Calculations on Ge2SiN4 (space group I-42d) (-3% uniaxial strain along [100]) with GGA-PBE yield a strain energy of 5.676 meV atom⁻¹ and a uniaxial stress (+ tensile, − compressive) of -5.421 GPa.
Calculations on a sheet of TaSnS4 with r²SCAN yield a work function of 5.50 eV.
Calculations on Hg4SeTe3 (space group P-4m2) with GGA-PBEsol yield a bulk elastic modulus of 44 GPa.
With optB88-vdW, we obtain for Ge3SSe2 (space group I4/mmm) an atomic volume of 22.7 Å³/atom.
With PET-OMat-S (machine-learned potential), we obtain for SnSi3Ge4 (space group P3m1) an atomic volume of 23.9 Å³/atom.
Calculations on Mo2GaC MAX phase (+0.75% biaxial strain in the (0001) plane) with WC yield a density of states N(E) averaged over approximately E_F ± 0.2 eV of 0.573 states/eV per atom.
With PET-MAD-S 1.6 (machine-learned potential), we obtain for Zn3SeTe2 (space group P3m1) an atomic volume of 26.6 Å³/atom.
Calculations on antimony sulphoiodide (SbSI) (space group Pnma) (+2% biaxial strain in the (001) plane) with LDA yield an average electron effective mass of 0.30 m₀.
Calculations on MgCu4O5 (space group I-4m2) with GGA-PBE yield a density of states N(E) averaged over approximately E_F ± 0.2 eV of 0.937 states/eV per atom.
Calculations on WC-type vanadium(III) nitride (+3% uniaxial strain along [1-100], other dimensions held) with GFN1-xTB (tight binding) yield a strain energy of 6.832 meV atom⁻¹ and a uniaxial stress (+ tensile, − compressive) of 7.859 GPa.
With PBE+D3(BJ), we obtain for PbSnO2Se (space group I4mm) a density of states N(E) averaged over approximately E_F ± 0.2 eV of 0.429 states/eV per atom.
With GGA-PBEsol, we obtain for triiron carbide (Fe3C) (space group Pnma) (-2.4% biaxial strain in the (001) plane, other dimensions held) (remark: doubtful) a strain energy of 19.52 meV atom⁻¹.
Calculations on MnCrTi2O6 (space group R3) with GGA-PBEsol (remark: not the ground state) yield an atomic volume of 10.1 Å³/atom.
Calculations on PbB2GeO6 (space group R-3) (-1.5% biaxial strain in the (0001) plane) with r²SCAN yield a theoretical minimum direct band gap of 5.013 eV.
Calculations on Co3Pt2Cu3Al8 (space group Pmm2) with SevenNet-0 (machine-learned potential) yield an atomic volume of 13.1 Å³/atom.
Calculations on Ca2TiSnO6 (space group Pmm2) with rigid-ion Morse (force field) (remark: doubtful) yield a Hill shear modulus of 99.30 GPa, a VRH Young's modulus of 248.5 GPa, a Poisson's ratio (Voigt–Reuss–Hill average) of 0.251, a polycrystalline longitudinal sound velocity of 8.003 km/s, an isotropic aggregate V_S of 4.612 km/s and a θ_D from elastic constants of 662.5 K.
Calculations on RuNiAl3 (space group I4mm) (at 7.5 GPa) with GGA-PBE yield an a of 3.046 Å, a lattice parameter c of 13.83 Å, a crystallographic density D_x of 6.231 g/cc, a ⟨d_NN⟩ of 2.503 Å, a d_min(Ni–first shell) of 2.463 Å and a longest Ni bond length in the first coordination shell of 3.046 Å.
Calculations on LaNi2 (space group Fd-3m) (on the lattice of HfNi2) with GGA-PBEsol yield a density of states N(E) averaged over approximately E_F ± 0.2 eV of 0.606 states/eV per atom and a largest on-site spin moment of 0.000 μB.
With LDA, we obtain for Mg2CdHg2Te5 (space group I-4m2) (+3% biaxial strain in the (110) plane) a reciprocal of the direction-averaged inverse hole effective mass of 0.112 m₀, a strain energy of 6.663 meV atom⁻¹ and a ⟨σ_∥⟩ (tension positive) of 1.063 GPa.
Calculations on novgorodovaite (CaCH2O3Cl) (-2% biaxial strain in the (001) plane) with LDA (remark: doubtful) yield an average electron effective mass of 2.75 m₀.
With GGA-PBEsol, we obtain for Zn3STe2 (space group C222) a longest Zn bond length in the first coordination shell of 2.615 Å.
Calculations on GeSnO2 (space group P4mm) with rVV10 yield a frequency of the lowest Γ-point optical mode (negative values denote imaginary frequencies) of 39.98 1/cm.
With r²SCAN, we obtain for indium metaphosphate (InP3O9) (space group Cc) an atomic volume of 13.3 Å³/atom. Experiment gives it a volume of 13.12 Å³/atom (diffraction).
With PET-OMat-S (machine-learned potential), we obtain for SrFePt (space group Imma) (+1.2% uniaxial strain along [100]) a strain energy of 1.010 meV atom⁻¹ and a uniaxial stress (+ tensile, − compressive) of 1.294 GPa.